Computed values

Calculations on NaHSe (P21/m) with HSE06 yield a mean atomic volume of 19.7 Å^3/atom.
Calculations on ordered WS$_{1.5}$Te$_{0.5}$ (Imm2) with r2SCAN+rVV10 yield a mean atomic volume of 20.3 Å^3/atom.
Calculations on InMgP (P3m1) with PBEsol yield a mean atomic volume of 22.0 Å^3/atom.
With r2SCAN, we obtain for ordered In$_{0.2}$Ga$_{0.6}$Al$_{0.2}$Sb (R3m) a mean atomic volume of 30.2 Å^3/atom.
With r2SCAN, we obtain for InGa2As2P (Cm) a mean atomic volume of 23.8 Å^3/atom.
Calculations on Pb$_3$Si$_5$ (I$\bar{4}$2m) with r2SCAN yield a mean atomic volume of 26.9 Å^3/atom.
Calculations on ordered Hf$_{0.5}$Zr$_{0.5}$N (R$\bar{3}$m) with PBEsol yield a mean atomic volume of 11.6 Å^3/atom.
With MACE-MPA-0 (machine-learned potential), we obtain for Rh3Cu (P4/mmm) a mean atomic volume of 13.7 Å^3/atom.
Calculations on Ga$_2$SiTe (I$\bar{4}$2d) (-2% [001] uniaxial strain) with PET-OMAD-S (machine-learned potential) yield a mean atomic volume of 25.2 Å^3/atom.
With PET-MAD-S 1.6 (machine-learned potential), we obtain for Ti$_3$Ta (I4/mmm) a mean atomic volume of 17.6 Å^3/atom.
With HSE06, we obtain for tetragonal perovskite RuSrO$_3$ (I4/mcm) (-2% [001] uniaxial strain) a mean atomic volume of 11.9 Å^3/atom. Measurements on unstrained RuSrO3 (Pnma) find a volume of 12.08 Å³/atom (diffraction).
With r2SCAN, we obtain for ScSr$_2$O$_3$Cl (P4/nmm) (+3% [110] uniaxial strain) a mean atomic volume of 17.1 Å^3/atom.
Calculations on MgHg$_2$Se$_2$Te (I$\bar{4}$m2) with HSE06 yield a mean atomic volume of 30.2 Å^3/atom.
With PBEsol, we obtain for Sn$_2$Pd$_3$Ca$_2$ (R3m) a mean atomic volume of 20.8 Å^3/atom.
Calculations on MgZrTeO6 (P312) with r2SCAN yield a mean atomic volume of 12.1 Å^3/atom.
Calculations on VNi (P21/m) (-1.6% uniaxial strain along [010]) with HSE12s yield a mean atomic volume of 11.4 Å^3/atom.